Calculated properties

## InAlSb2 [P3m1]
GW (G₀W₀@PBE) results
calculated minimum direct band gap: 1.057 eV

## tetragonal Mg2SO [P4/mmm, tetragonal], (001)-plane biaxial strain: -1%
TASK results
calculated minimum direct band gap: 5.805 eV

## orthorhombic Al3Ga3P5As [Pmm2, orthorhombic], uniaxially strained by -0.5% along [100]
HSE06@PBE results
calculated minimum direct band gap: 2.193 eV

## Tl3AsSe2S [Cm], +1.6% uniaxial strain along [001]
DFT (PBE) results
calculated minimum direct band gap: 1.001 eV

## SiGe3O8 [Immm], -1% biaxial strain in the (001) plane
PBEsol+D3 results
calculated minimum direct band gap: 2.171 eV

## monoclinic Al3In2PAs4 [Cm, monoclinic]
DFT-LDA results
calculated minimum direct band gap: 0.843 eV

## WO3 [Pm-3m]
GW (G₀W₀@PBE) results
calculated minimum direct band gap: 2.073 eV
measured: WO3 (P21/c): smallest direct gap = 3.5 eV (direct optical gap, photoelectrochemical)

## orthorhombic CdP2
r2SCAN meta-GGA results
calculated minimum direct band gap: 1.947 eV
measured: CdP2 (P43212): band gap = 2.02 eV (single crystal, 293 K)